Cr2SrLi2Se5 (P21/m) by r²SCAN (remark: the magnetic order is undecided) → net magnetic moment 0.60 μB per atom
AlHf6P2 (P-62c) by r2SCAN+rVV10 → net magnetic moment 0.00 μB per atom
WAlLa2N5 (Ima2) by r²SCAN → net magnetic moment 0.00 μB per atom
Li5B7H26 (P21/c) by r²SCAN → net magnetic moment 0.00 μB per atom
Ge3Sb4 (P-3m1) by r2SCAN+rVV10 → net magnetic moment 0.00 μB per atom
PbGa8As6Te (F-43m) by r²SCAN → net magnetic moment 0.00 μB per atom
RuCr2Sb6 (I4/mcm) by r2SCAN+rVV10 (remark: the magnetic order is undecided) → net magnetic moment 0.80 μB per atom
Fe3MnN4 (I-42m) by r²SCAN (remark: the magnetic order is undecided) → net magnetic moment 0.10 μB per atom
CuPtNi (I4mm) by r²SCAN (remark: the magnetic order is undecided) → net magnetic moment 0.32 μB per atom
InSi (Cccm) by r²SCAN → net magnetic moment 0.00 μB per atom
V2TiO4 (Ama2) by r2SCAN+U → net magnetic moment 0.00 μB per atom
MoCrGaTe4 (P3m1) by r2SCAN+rVV10 (remark: the magnetic order is undecided) → net magnetic moment 0.48 μB per atom
PdNi4 (R-3m) by r2SCAN+rVV10 → net magnetic moment 0.66 μB per atom
Ga4O2(C3N6)(CN2) (Cc) by r2SCAN+rVV10 → net magnetic moment 0.00 μB per atom
Ni4CuSe5 (Cmcm) by r2SCAN+rVV10 → net magnetic moment 0.00 μB per atom
MgCoSe3 (C2/m) by r2SCAN+rVV10 → net magnetic moment 0.00 μB per atom
BiS2 (C2/m) by r2SCAN+rVV10 → net magnetic moment 0.00 μB per atom
RuAlO3 (C2/m) by r²SCAN (remark: the magnetic order is undecided) → net magnetic moment 0.00 μB per atom
Cu2NbHf (Pm) by r²SCAN → net magnetic moment 0.00 μB per atom
L21 AlTaCo2 by GGA-PBEsol → net magnetic moment 0.49 μB per atom [measured: saturation moment per atom = 0.375 μB]
RhYLa2O6 (P21/c) by r2SCAN+rVV10 → net magnetic moment 0.00 μB per atom
Sc2SrO2 (P21) by r²SCAN (remark: the magnetic order is undecided) → net magnetic moment 0.02 μB per atom
GaFeIr2 (Fm-3m) by r²SCAN → net magnetic moment 1.14 μB per atom
Zn2NI (Pnma) by vdW-DF-cx → net magnetic moment 0.00 μB per atom
Ag4Cu3F10 (Immm) by r2SCAN+U → net magnetic moment 0.00 μB per atom
WSc (P4/mmm) by r²SCAN → net magnetic moment 0.00 μB per atom
PtBi2O6 (P21/c) by r2SCAN+rVV10 → net magnetic moment 0.00 μB per atom
WB4 (Immm) by r²SCAN → net magnetic moment 0.00 μB per atom
Na4IrO4 (I4/m) by r²SCAN → net magnetic moment 0.00 μB per atom
Bi2InCdBa (P63/mmc) by r2SCAN+rVV10 → net magnetic moment 0.00 μB per atom
MoHf2O7 (P21) by r2SCAN+rVV10 → net magnetic moment 0.00 μB per atom
NiCdMg3Ca2S7 (Pc) by r²SCAN → net magnetic moment 0.00 μB per atom